DFT results

Crystal & Space group & Case & lab value & Functional & Remark & Result \\
\hline
TaNbFe & Fmmm, orthorhombic & - & - & SevenNet-0 (machine-learned potential) & - & formation enthalpy -0.22 eV per atom \\
HgGeBi$_{2}$ & I$\bar{4}$2d, tetragonal & - & - & TPSS & doubtful: it includes the strain energy of another functional's geometry & formation enthalpy 0.22 eV per atom \\
ceria (CeO$_{2}$) & - & - & volume 13.19 Å³/atom (295 K, diffraction) & optB88-vdW+U & - & mean atomic volume 13.8 Å³ per atom \\
IrRuO$_{4}$ & P2$_{1}$/c, monoclinic & superlattice with a 1 + 1 repeat & - & r2SCAN meta-GGA & - & formation enthalpy -1.02 eV per atom \\
HfSc$_{2}$Cu & P4/mmm, tetragonal & - & - & rSCAN & doubtful: it includes the strain energy of another functional's geometry & formation enthalpy -0.10 eV per atom \\
NbCo$_{4}$Cu & F$\bar{4}$3m, cubic & - & - & MACE-MPA-0 (machine-learned potential) & - & polycrystalline P-wave velocity 5.951 km s⁻¹; shear sound speed (polycrystalline) 3.030 km s⁻¹; θ$_{D}$^el 439.8 K \\
Ag$_{2}$Sb$_{2}$TeSe & Pmc2$_{1}$, orthorhombic & superlattice with a 1 + 1 repeat & - & r2SCAN meta-GGA & - & mean atomic volume 31.3 Å³ per atom \\
Mn$_{6}$CoNi & P$\bar{6}$m2, hexagonal & superlattice with a 2 + 2 repeat & - & DFT (PBEsol) & - & formation enthalpy -0.03 eV per atom \\
FeNi$_{2}$ & P$\bar{3}$m1, trigonal & - & - & PBEsol+DMFT & - & max. long-lived d moment (PM state) 1.896 μB; maximum instantaneous local moment of a d shell 2.417 μB \\
Mg4RhAu2Ag & R-3m & - & - & r2SCAN meta-GGA & - & theoretical electronic band gap 0.00 eV \\
ZrAuGa & P6$_{3}$/mmc, hexagonal & - & - & LAK & - & mean atomic volume 19.0 Å³ per atom \\
Sc$_{2}$Rh$_{4}$Ni$_{2}$BC & P4/mmm, tetragonal & superlattice with a 1 + 1 repeat & - & DFT (PBEsol) & - & formation enthalpy -0.58 eV per atom \\
ZnSiPSb & Cc, monoclinic & - & - & HSE06 hybrid DFT & - & lattice parameter along the a axis 8.122 Å; lattice constant b 8.126 Å; lattice parameter c 6.792 Å; ρ 4.465 g/cm³; average nearest-neighbor distance 2.372 Å; conventional-cell β 125.2 degrees \\
WCr$_{5}$ & Cmmm, orthorhombic & - & - & DFT (PBEsol) & - & theoretical electronic band gap 0.00 eV \\
Ti$_{3}$Ta & Pmmn, orthorhombic & - & - & DFT (PBEsol) & - & D(E) averaged from about 0.4 eV below to about 0.4 eV above E$_{F}$ 1.334 states/eV per atom \\
FeCo$_{3}$Ga$_{2}$ & Cmmm, orthorhombic & - & - & LDA (VWN) & - & magnetic moment 0.84 Bohr magnetons per atom \\